DFT results

[MACE-MPA-0 (machine-learned potential)] TlCdInI5Br (P1): volume per atom = 43.3 Å^3/atom
[PET-OMat-S (machine-learned potential)] AlBN2 (R3m), -1.5% uniaxial strain along [0001]: volume per atom = 8.2 Å^3/atom
[DFT-PBEsol] Sr2Ir2AlSi (No. 99): volume per atom = 22.9 Å^3/atom
[DFT-PBEsol] BaTiV2O8 (No. 164): volume per atom = 15.3 Å^3/atom
[PET-MAD-S 1.6 (machine-learned potential)] In3GaTeS3 (No. 6), +0.5% biaxial strain in the (001) plane: volume per atom = 26.2 Å^3/atom
[HSE12s] Ba4Mg4CuAg3 (No. 107): volume per atom = 32.8 Å^3/atom
[DFT-HSE06] Rb2CaBrClI2 (No. 71): volume per atom = 41.2 Å^3/atom
[DFT-r2SCAN] A15 tantalum: volume per atom = 18.6 Å^3/atom; vs lab value: Ta (P-421m): volume = 18.44 Å³/atom (295 K, diffraction)